crystal, space group, system, observed, theory, remark, result
ZrV3Si4, Pmm2, -, -, PBE, -, density of states within about 0.2 eV of the Fermi level 0.754 states/eV per atom
ordered Hf0.5Zr0.5O2, No. 115, at a pressure of 12 GPa, -, MS2, -, lowest optical phonon at the zone centre (negative if imaginary) 129.0 cm⁻¹
HfSSe, P3m1, -, -, B3PW91, -, theoretical band gap 1.79 eV
Sn2FeMn5, No. 38, "(010) biaxial strain, ε = +1.2%", -, PBE, -, net moment 1.34 μB per atom
FeS, -, "2D slab, using the FeSe cell parameters", -, PBEsol, doubtful, mean distance to the nearest neighbour 2.166 Å; height between the outermost atoms 2.372 Å; mean distance from the S site to its 4 nearest neighbours 2.166 Å
FePb2Tl2O6, No. 139, -, -, PBE, -, volume 15.3 Å³ per atom
ordered Cd0.5Zn0.5Te, No. 156, -, -, LDA, -, volume 30.4 Å³ per atom
NaMnW2O8, P2/c, -, -, PBE+U, -, energy of formation -2.18 eV per atom
InGaSe2, -, sheet, -, PBE, -, lattice constant a 3.930 Å; lattice constant b 6.835 Å; mean distance to the nearest neighbour 2.534 Å; height between the outermost atoms 5.155 Å
ordered SrZr0.5Ti0.5O3, No. 123, -, -, PBE, -, lattice constant a 4.075 Å; lattice constant c 8.081 Å; density 5.077 g/cm³; mean distance to the nearest neighbour 2.154 Å
Al4In4NP7, No. 8, -, -, GFN1-xTB (tight binding), -, lowest optical phonon at the zone centre (negative if imaginary) 38.90 cm⁻¹
PtW2, No. 225, -, -, SevenNet-l3i5 (machine-learned potential), without LO-TO splitting, top optical phonon 131 cm⁻¹
Zn5MgO6, No. 156, "(0001) in-plane biaxial strain of +2%, no out-of-plane cell relaxation", -, HSE06@PBE, -, theoretical band gap 2.72 eV
SnSrO2, No. 99, -, -, LDA, -, energy of formation -2.32 eV per atom
Bi4Pt4GdLa3, No. 215, -0.75% uniaxial strain parallel to [001], -, r2SCAN, -, net moment 0.59 μB per atom
SnZrS3Se, No. 156, -1.5% uniaxial strain parallel to [1-100], -, PBE+D3(BJ), -, mean transverse strain 0.351 %
AlScYN3, No. 44, -, -, r2SCAN0, -, theoretical band gap 2.61 eV
Al5P2As2Sb, I-4m2, -, -, PBEsol0, -, theoretical smallest direct gap 2.309 eV
auricupride (Cu3Au), -, -, -, AM05, -, lowest optical phonon at the zone centre (negative if imaginary) 145.3 cm⁻¹
cubic MoBaO3, -, "(110) in-plane biaxial strain of +2%, no out-of-plane cell relaxation", -, PBEsol, -, "energy relative to the unstrained cell 13.27 meV/atom; mean in-plane stress, positive in tension 8.093 GPa"
ZnW6SiSe6, No. 174, -, -, PBE, -, density of states within about 0.4 eV of the Fermi level 0.322 states/eV per atom
AlGaMnCr3, No. 99, -, -, r2SCAN, -, volume 12.0 Å³ per atom
rhombohedral TiBaO3, No. 160, -, "TiBaO3 (P4mm): Poisson's ratio = 0.3 (ceramic, approximate value), longitudinal speed of sound = 5.65 km/s (density 5.5 g/cm3), transverse speed of sound = 2.9 km/s", PBE, -, elastic constant C33 196.9 GPa; elastic constant C44 31.60 GPa; Poisson's ratio (Hill average) 0.310; longitudinal speed of sound in a polycrystal 5.113 km/s; transverse speed of sound in a polycrystal 2.681 km/s; elastic Debye temperature 374.6 K
NbAs, No. 109, -, "Debye temperature = 450 K (Weyl semimetal phase, single crystal, calorimetric, thermal relaxation calorimetry)", PET-OMat-S (machine-learned potential), -, elastic constant C44 92.95 GPa; Poisson's ratio (Hill average) 0.272; longitudinal speed of sound in a polycrystal 5.950 km/s; transverse speed of sound in a polycrystal 3.329 km/s; elastic Debye temperature 421.9 K
WMo2Si6, C222, -, -, PET-OMAD-S (machine-learned potential), -, lowest optical phonon at the zone centre (negative if imaginary) 159.9 cm⁻¹
rock-salt FeN, -, -, -, HSE06, not the ground state, net moment 2.16 μB per atom
NiLa2SiS6, No. 123, -, -, PBE, -, density of states within about 0.2 eV of the Fermi level 0.325 states/eV per atom
NiCo2RuSi4, No. 166, -2.4% uniaxial strain parallel to [11-20], -, PBE, -, volume 11.4 Å³ per atom
IrWO4, No. 113, -, -, r2SCAN, -, volume 11.1 Å³ per atom
Co3Pt2PdO6, No. 12, "(001) biaxial strain, ε = +2.4%", -, PET-OMat-S (machine-learned potential), -, "energy relative to the unstrained cell 12.15 meV/atom; mean in-plane stress, positive in tension 7.357 GPa"
PbSiGe2, No. 156, "(0001) biaxial strain, ε = +0.75%", -, r2SCAN, doubtful: it includes the strain energy of another functional's geometry, energy relative to the unstrained cell 3.444 meV/atom
ZnMnO2, No. 156, spin-paired calculation, -, PBE, doubtful: it includes the strain energy of another functional's geometry, energy relative to the ferromagnetic start 1647 meV per Mn atom